DFT results

Experimentally, Zr2Ga (I4/mcm) has a formation enthalpy of -160 kJ/mol (give or take 0.022, by direct synthesis calorimetry). LAK gives Zr2Ga (space group I4/mcm) (remark: doubtful: it includes the strain energy of another functional's geometry) a formation energy per atom of -0.51 eV atom⁻¹.
r2SCAN predicts that HfWCS (space group P-6m2) has a formation energy per atom of -0.75 eV atom⁻¹.
PBEsol gives Y3Ru2Zn (space group P4/mmm) a formation energy per atom of -0.32 eV atom⁻¹.
SevenNet-0 (machine-learned potential) predicts that CuAuIn2Te4 (space group I-4) has a formation energy per atom of -0.29 eV atom⁻¹.
PBEsol gives FeSnF6 (space group R-3) a formation energy per atom of -2.25 eV atom⁻¹.
MACE-MPA-0 (machine-learned potential) gives Cs2OsZnC6N6 (space group Fm-3m) a formation energy per atom of -0.27 eV atom⁻¹.
PET-OMAD-S (machine-learned potential) gives CdZn2STe2 (space group C222) a formation energy per atom of -0.34 eV atom⁻¹.
SevenNet-l3i5 (machine-learned potential) predicts that SrSbAs2 (space group C2/m) has a formation energy per atom of -0.52 eV atom⁻¹.
PET-MAD-S 1.6 (machine-learned potential) gives ordered Mg0.4Cd0.6Se0.2S0.8 (space group Cm) a formation energy per atom of -1.13 eV atom⁻¹.
In the lab, ZnSe (F-43m) shows a formation enthalpy of -38 kcal/mol (298 K). N12 predicts that ZnSe (space group I4/m) (remark: doubtful: it includes the strain energy of another functional's geometry) has a formation energy per atom of -0.54 eV atom⁻¹.
MS1 gives Rh5Al (space group P4/mmm) a formation energy per atom of -0.32 eV atom⁻¹.
PBEsol gives Sc2NbSi2 (space group P4/mbm) a formation energy per atom of -0.74 eV atom⁻¹.
HSE06 gives NbMoSi4C6 (space group P3m1) a formation energy per atom of 0.07 eV atom⁻¹.
HSE06 predicts that MgYZn2Pb (space group I-4m2) has a formation energy per atom of -0.28 eV atom⁻¹.
vdW-DF3-opt1 gives SrHgAsI (space group R-3m) a formation energy per atom of -1.04 eV atom⁻¹.
r2SCAN gives ordered Mg0.5Zn0.5S0.75Te0.25 (space group R3m) a formation energy per atom of -1.09 eV atom⁻¹.
SCAN+rVV10 predicts that BaSr3Pd (space group I4mm) has a formation energy per atom of -0.31 eV atom⁻¹.
r2SCAN predicts that NbWO4 (space group P-42_1m) has a formation energy per atom of -2.41 eV atom⁻¹.
HSE06 gives Zr3AgZn2 (space group P4/mmm) (remark: doubtful: it includes the strain energy of another functional's geometry) a formation energy per atom of -0.14 eV atom⁻¹.
r2SCAN gives ZrGa7 (space group Fm-3m) a formation energy per atom of -0.12 eV atom⁻¹.
PET-OMAD-S (machine-learned potential) predicts that CaBe2PAs (space group I4mm) has a formation energy per atom of -0.65 eV atom⁻¹.
r2SCAN+rVV10 gives Cu2InGaO4 (space group C2/m) a formation energy per atom of -1.43 eV atom⁻¹.
SevenNet-l3i5 (machine-learned potential) gives BaPbC4N4S4 (space group C2) a formation energy per atom of -0.25 eV atom⁻¹.
PBEsol gives In4B3Sb3As4 (space group R3m) a formation energy per atom of 0.30 eV atom⁻¹.